1. Al8C3N4 (space group R-3m): DFT (r2SCAN) volume 11.0 Å³ per atom [measured: volume = 10.93 Å³/atom (diffraction)]
2. barium bromide (BaBr2) (space group P4/n): r2SCAN+rVV10 volume 35.7 Å³ per atom [measured: BaBr2 (Pnma): volume = 33.90 Å³/atom (diffraction)]
3. Zr6PbBi intermetallic (space group Pm-3): DFT (r2SCAN) volume 23.0 Å³ per atom
4. sodium gold iodide (NaAuI2) (space group Pmmn): hybrid DFT (HSE06) volume 39.5 Å³ per atom
5. NaBeBN2 (space group Ima2): DFT (r2SCAN) volume 10.2 Å³ per atom
6. Sr3Co(CN)3 (space group P63/m): DFT (r2SCAN) volume 17.6 Å³ per atom
7. IrS2 (space group Pa-3): DFT (r2SCAN) volume 15.6 Å³ per atom [measured: IrS2 (Pnma): volume = 16.54 Å³/atom (diffraction)]
8. HfTiTc intermetallic (space group I4mm): DFT (PBEsol) volume 16.8 Å³ per atom
9. Hf2ClF7 (space group Pm): rev-vdW-DF2 volume 16.2 Å³ per atom
10. silver niobium molybdenum oxide (AgNbMoO6) (space group P21): PBE0 volume 12.9 Å³ per atom
11. gold gallium phosphide (AuGaP4) (space group C2221): DFT (r2SCAN) volume 20.3 Å³ per atom
12. Th2Os3Al9 intermetallic (space group Cmcm): DFT (r2SCAN) volume 17.3 Å³ per atom
13. Cu2Ge3As4 (space group I-4m2): DFT (r2SCAN) volume 21.4 Å³ per atom
14. BaSb2Te (space group P4/mmm): DFT (PBEsol) volume 29.9 Å³ per atom
15. calcium copper oxide (Ca2CuO3) (space group Immm): r2SCAN+rVV10 volume 12.3 Å³ per atom [measured: volume = 12.56 Å³/atom (diffraction)]
16. beta-CsPbBr3: r2SCAN+rVV10 volume 39.5 Å³ per atom [measured: CsPbBr3 (Pnma): volume = 39.83 Å³/atom (diffraction)]
17. magnesium gallium chloride (MgGaCl3) (space group R3m): r2SCAN+rVV10 volume 24.2 Å³ per atom
18. LiCuAl2 (space group P4/mmm): DFT (r2SCAN) volume 13.7 Å³ per atom
19. KScSeS (space group P2/m): r2SCAN+rVV10 volume 24.2 Å³ per atom
20. Sn6SiO8 (space group F-43m): DFT (r2SCAN) volume 18.6 Å³ per atom [measured: Sn6SiO8 (P63mc): volume = 18.77 Å³/atom (diffraction)]
21. lutetium chloride (LuCl3) (space group Fm-3m): r2SCAN+rVV10 volume 19.6 Å³ per atom
22. gamma-VH2 (space group Fm-3m), no spin: DFT (r2SCAN) volume 6.1 Å³ per atom [measured: VH2 (Fm-3m): volume = 6.49 Å³/atom (diffraction)]
23. potassium thallium tungsten oxide (KTlWO4) (space group C2/c): r2SCAN+rVV10 volume 17.7 Å³ per atom
24. magnesium indium fluoride (MgInF3) (space group Pm-3m): DFT (r2SCAN) volume 13.5 Å³ per atom
25. tungsten gallium germanide (WGaGe2) (space group P42/mnm): DFT (r2SCAN) volume 19.0 Å³ per atom
26. barium gold antimonide (BaAuSb) (space group P63/mmc): DFT (r2SCAN) volume 31.3 Å³ per atom [measured: volume = 30.23 Å³/atom (diffraction)]
27. lanthanum thorium carbide (LaTh3C8) (space group C2): r2SCAN+rVV10 volume 15.9 Å³ per atom
28. strontium neptunium nitride (SrNpN3) (space group I4/mcm), non-spin-polarized: DFT (r2SCAN) volume 14.9 Å³ per atom
29. Ti2Al (space group I4/mmm): r2SCANh volume 16.5 Å³ per atom
30. strontium gallium fluoride (SrGaF) (space group Cmcm): DFT (r2SCAN) volume 21.8 Å³ per atom
31. Ba3B2N4 (space group Pnna): DFT (r2SCAN) volume 15.0 Å³ per atom [measured: Ba3B2N4 (P212121): volume = 19.25 Å³/atom (diffraction)]
32. Y2Pt2Ge3As (space group Immm): DFT (r2SCAN) volume 19.4 Å³ per atom